Crystal & Symmetry & Case & Functional & Remark & Result & experiment \\
\hline
Re$_2$Se$_3$Te & - & nanosheet & GGA-PBE & - & density of states at the Fermi level 0.278 states/eV per atom & - \\
NbW$_{3}$C$_{4}$ (niobium tungsten carbide) & #44 & (100) biaxial strain, ε = +3% & GGA-PBE & - & longest distance from C to its first shell of neighbours 2.306 Å; strain normal to the (100) plane -1.718 % & - \\
LiFeHf2O6 & R3 & - & PET-OMat-S (machine-learned potential) & without LO-TO splitting & top optical phonon 690 cm-1 & - \\
GeSSe & #5 & - & PET-OMat-S+D3(BJ) (machine-learned potential) & - & volume 25 Å³/atom & - \\
ZnI$_{2}$ (zinc iodide) & - & ultrathin sheet & vdW-DF-C09 & - & ionization energy 5.6 eV & - \\
GaAl$_{2}$BN$_{4}$ & #40 & - & AM05 & - & calculated band gap 2.9 eV & - \\
Sc$_{5}$GaN$_{6}$ (scandium gallium nitride) & #187 & - & GGA-PBEsol & - & calculated band gap 0.9 eV & - \\
Sr$_{2}$MgReO$_{6}$ (strontium magnesium rhenium oxide) & #225 & 10 GPa & GGA-PBE & - & density of states within about 0.2 eV of the Fermi level 0.369 states/eV per atom; spin polarisation near the Fermi level 59.93 % & - \\
Ti-Re-Ru compound Ti$_{2}$ReRu & #225 & - & GGA-PBE & - & density of states within about 0.2 eV of the Fermi level 0.747 states/eV per atom; mean Fermi velocity 4.511 10⁵ m/s & - \\
MnCoAl2 & P4/mmm & - & GGA-PBE & - & energy of formation -0.4 eV/atom & - \\
h-BaTiO$_{3}$ & - & - & GGA-PBE & - & volume 14 Å³/atom & volume = 13.21 Å³/atom (296 K, diffraction) \\
CdZn3S2Te2 & Cmm2 & +1% biaxial strain in the (010) plane & GGA-PBEsol & - & energy relative to the unstrained cell 1.343 meV/atom; mean in-plane stress, positive in tension 0.987 GPa & - \\
MgSc$_{2}$GeO$_{6}$ & #14 & - & HSE & - & calculated band gap 6.3 eV & - \\
ordered In$_{0.5}$Ga$_{0.5}$N & #156 & +3% axial strain along [11-20] at fixed cross-section & GFN1-xTB (tight binding) & - & energy relative to the unstrained cell 5.335 meV/atom; uniaxial stress, positive in tension 3.841 GPa & - \\
NiSi (nickel silicide) & #194 & starting prototype: wurtzite & GGA-PBE & - & density of states within about 0.2 eV of the Fermi level 0.507 states/eV per atom; mean Fermi velocity 6.844 10⁵ m/s; energy relative to the P213 structure 382.2 meV/atom & - \\
Cd$_{3}$S$_{2}$Se & #119 & - & GGA-PBEsol & - & density 5.173 g/cm³; mean distance to the nearest neighbour 2.542 Å; lattice constant a 4.176 Å; lattice constant c 17.68 Å; mean distance from the Cd site to its 4 nearest neighbours 2.556 Å & - \\